{"compound": "WSe2: monolayer WSe2 with 3 Si added and 2 Se removed, structure 0c0fde", "method": "PBEsol", "energy relative to the initial configuration [eV]": -2.08}
{"compound": "ZnO with Li impurities at 10^18 cm⁻³, grown at 1100 °C under conditions corresponding to 0.3 on a scale from anion-poor (0) to anion-rich (1)", "method": "r2SCAN", "EF(300 K) [eV]": 1.16, "log₁₀(compensating charge density/cm⁻³)": 17.93, "decimal logarithm of the solubility in atoms per cubic centimetre": 20.70, "chemical-potential supersaturation [eV]": -0.596}
{"compound": "Zr2RePd", "space_group": "Fm-3m", "system": "compare: structure", "method": "LDA", "calculated LDA band gap [eV]": 0.00}
{"compound": "Zn2GeSe4", "space_group": "I-4", "method": "r2SCAN+rVV10", "mean atomic volume [A^3/atom]": 23.4}
{"compound": "Ti2In2N", "space_group": "P-3m1", "method": "r²SCAN", "net magnetization [μB/atom]": 0.00}
{"compound": "EuNbF6", "space_group": "R-3m", "method": "r²SCAN", "density ρ [g/cc]": 3.57, "decomposition energy (negative if stable) [meV per atom]": 71, "crystal binding energy relative to isolated atoms [eV per atom]": 5.31}
{"compound": "Cr3Si-type trimolybdenum silicide", "method": "r²SCAN", "density ρ [g/cc]": 9.00, "decomposition energy (negative if stable) [meV per atom]": -63, "crystal binding energy relative to isolated atoms [eV per atom]": 5.72, "density of states at the Fermi level [per eV per atom]": 0.44, "measured": "density 8.97 g/cm³ (A15, X-ray)"}
{"compound": "PdHg2", "space_group": "P4/mmm", "system": "(100) surface", "method": "r²SCAN", "work function φ [eV]": 4.22}
{"compound": "Ag3IBr2", "space_group": "Immm", "method": "r²SCAN", "mean atomic volume [A^3/atom]": 25.7}
{"compound": "NaGe2N3", "space_group": "Cm", "system": "H interstitial", "method": "the study of a defect (r2SCAN, against HSE06's band edges)", "defect formation energy for a midgap Fermi level, minimized over the allowed atomic chemical potentials [eV]": 0.47}
{"compound": "scheelite-type PWO", "method": "r²SCAN", "mean atomic volume [A^3/atom]": 15.1, "measured": "volume 14.87 Å³/atom (1 K, diffraction)"}
{"compound": "K2CdGeO4", "space_group": "I-4", "method": "r²SCAN", "EST (hole) [eV]": 0.78, "self-trapped hole (STH) level above Ev [eV]": 1.88}